crystal, symmetry, system, method, remark, result, experiment
Au₅AgSn₂ intermetallic, Amm2, under an applied pressure of 5 GPa, PBE, -, density of states within about 0.2 eV of the Fermi level 0.329 states/eV per atom, -
NiAs-type MoN, P63/mmc, -, PBE, -, density of states within about 0.2 eV of the Fermi level 0.466 states/eV per atom; mean Fermi velocity 6.952 10⁵ m/s, -
ErNi4In, F-43m, -, PBEsol, doubtful, density of states within about 0.2 eV of the Fermi level 1.447 states/eV per atom; spin polarisation near the Fermi level -55.16 %, -
P4S3Se3, Cm, "+2.4% biaxial strain in the (001) plane, other dimensions held", RPBE+D3, -, density of states within about 0.2 eV of the Fermi level 0.126 states/eV per atom, -
MgAl2PbO6, P4/mmm, at 1.5 GPa, PBE, -, density of states within about 0.2 eV of the Fermi level 0.628 states/eV per atom, -
Ta₃ZrC₄ (tantalum zirconium carbide), Cmmm, at the lattice parameters of Ta₃TiC₄, WC, -, density of states within about 0.2 eV of the Fermi level 0.293 states/eV per atom, -
W3Mo, R-3m, -, r²SCAN, -, density of states within about 0.2 eV of the Fermi level 0.436 states/eV per atom; mean Fermi velocity 8.258 10⁵ m/s, -
GdRu₂ intermetallic, Fd-3m, "under biaxial strain of +2.4% in the (001) plane, other dimensions fixed", LDA, -, "density of states within about 0.2 eV of the Fermi level 1.129 states/eV per atom; spin polarisation near the Fermi level 17.48 %; largest spin moment on one atom 6.792 μB; energy relative to the unstrained cell 22.25 meV/atom; mean in-plane stress, positive in tension 8.445 GPa", -
Ti₂GaAl intermetallic, Pmmm, -2% (001) biaxial strain, PBEsol, -, density of states within about 0.2 eV of the Fermi level 0.825 states/eV per atom, -
rock-salt TaC, Fm-3m, at 3 GPa, PBEsol, -, density of states within about 0.2 eV of the Fermi level 0.310 states/eV per atom; mean Fermi velocity 9.664 10⁵ m/s; Young's modulus (Hill average) 580.0 GPa; elastic constant C11 809.9 GPa; elastic constant C12 133.0 GPa; elastic constant C44 184.3 GPa, "TaC (B1, Fm-3m) at ambient pressure: C11 550 GPa (single crystal, neutron data), C12 150 GPa (single crystal, neutron data), C44 153 GPa (single crystal, ultrasonics); TaC (Fm-3m) at ambient pressure: Young's modulus 487 GPa (nanoindentation)"
NdNi₂Ge₂ (neodymium nickel germanide), I4/mmm, -, PBE, -, density of states within about 0.2 eV of the Fermi level 1.964 states/eV per atom; spin polarisation near the Fermi level 56.88 %; largest spin moment on one atom 3.080 μB, -
SrFeNC₂, P4/mmm, -, PBE, -, density of states within about 0.2 eV of the Fermi level 0.802 states/eV per atom; spin polarisation near the Fermi level -48.59 %; largest spin moment on one atom 0.274 μB, -
ZrHfN₂ (zirconium hafnium nitride), P4/mmm, -, PBE, -, density of states within about 0.2 eV of the Fermi level 0.320 states/eV per atom; mean Fermi velocity 9.806 10⁵ m/s; shear modulus (Hill average) 153.4 GPa; Young's modulus (Hill average) 384.6 GPa; elastic constant C11 456.6 GPa; elastic constant C12 206.5 GPa, -
W₄MoN₅ (tungsten molybdenum nitride), Cm, -, PBE, -, density of states within about 0.2 eV of the Fermi level 0.541 states/eV per atom, -
Hf₂ZrTi₂N₅ (hafnium zirconium titanium nitride), Cm, -, PBE, -, density of states within about 0.2 eV of the Fermi level 0.401 states/eV per atom, -
K₂HgSnCl₆ (potassium mercury tin chloride), P4/mmm, -, PBE+SOC, -, density of states within about 0.2 eV of the Fermi level 0.064 states/eV per atom, -
Ru₅Pt intermetallic, P-6m2, +1.5% (0001) biaxial strain, r²SCAN, -, "density of states within about 0.2 eV of the Fermi level 0.922 states/eV per atom; energy relative to the unstrained cell 11.64 meV/atom; mean in-plane stress, positive in tension 8.930 GPa", -
Zr₂TiPtSi₄ (zirconium titanium platinum silicide), Pm, -1% (001) biaxial strain, LAK, "doubtful: the average over energy may be far from the value at the Fermi level itself, and can even change the other way", density of states within about 0.2 eV of the Fermi level 0.402 states/eV per atom, -
HfNb3N4, R-3m, -, revPBE, -, density of states within about 0.2 eV of the Fermi level 0.397 states/eV per atom, -
AgInSn2, P-6m2, -, AM05, doubtful, density of states within about 0.2 eV of the Fermi level 0.441 states/eV per atom, -
fluorite HfH2, Fm-3m, -, WC, -, density of states within about 0.2 eV of the Fermi level 0.416 states/eV per atom; mean Fermi velocity 2.804 10⁵ m/s, -
NbWS₂Se₂, -, freestanding sheet, GFN1-xTB (tight binding), -, density of states within about 0.2 eV of the Fermi level 0.754 states/eV per atom, -
In₂PSb, R-3m, -, PBE, -, density of states within about 0.2 eV of the Fermi level 0.490 states/eV per atom; mean Fermi velocity 7.802 10⁵ m/s, -
1T-TaSe₂, P-3m1, -2.25% (0001) biaxial strain, rev-vdW-DF2, -, "density of states within about 0.2 eV of the Fermi level 0.485 states/eV per atom; mean Fermi velocity 5.748 10⁵ m/s; energy relative to the unstrained cell 10.53 meV/atom; mean in-plane stress, positive in tension -3.555 GPa", -